WMoN₂ (C2/m), +0.8% strain applied along the [010] axis / PET-MAD-S 1.6 (machine-learned potential) / cell volume per atom: 10.0 Å³/atom
GdPdSi₃ (P2/m) / PBE+U / cell volume per atom: 18.3 Å³/atom
LiCrTe₂ (P3̄m1) / PET-OMat-S (machine-learned potential) / cell volume per atom: 23.3 Å³/atom
Sr₂InVS₆ (Pmm2), pressure: 8 GPa / DFT-PBEsol / cell volume per atom: 20.9 Å³/atom
InAl₂P₃ (Imm2) / GFN1-xTB (tight binding) / cell volume per atom: 23.0 Å³/atom
Sc₂F₃Cl₃ (P6̄m2) / PET-MAD-S 1.6 (machine-learned potential) / cell volume per atom: 15.9 Å³/atom
monoclinic WO3 (P21/c), +1.6% biaxial strain in the (001) plane / PET-OMat-S (machine-learned potential) (remark: doubtful) / cell volume per atom: 14.7 Å³/atom; vs experiment: unstrained WO3 (P21/c): volume = 13.22 Å³/atom (diffraction)
Ga6AlAs7 (R3m), +3% uniaxial strain along [1-100] / PET-OMAD-S (machine-learned potential) / cell volume per atom: 23.1 Å³/atom
SnSiO4 (P2) / PET-OMAD-S+D3(BJ) (machine-learned potential) / cell volume per atom: 13.3 Å³/atom
MnCoPd3Fe3 (Pmm2) / SevenNet-l3i5 (machine-learned potential) / cell volume per atom: 13.5 Å³/atom
MoPtS₄ (P3̄m1), +2% strain applied along the [0001] axis / PBE+D3(BJ) / cell volume per atom: 17.8 Å³/atom
Au₅Ag (P2/m), under biaxial strain of +1.2% in the (001) plane / EAM (force field) / cell volume per atom: 17.1 Å³/atom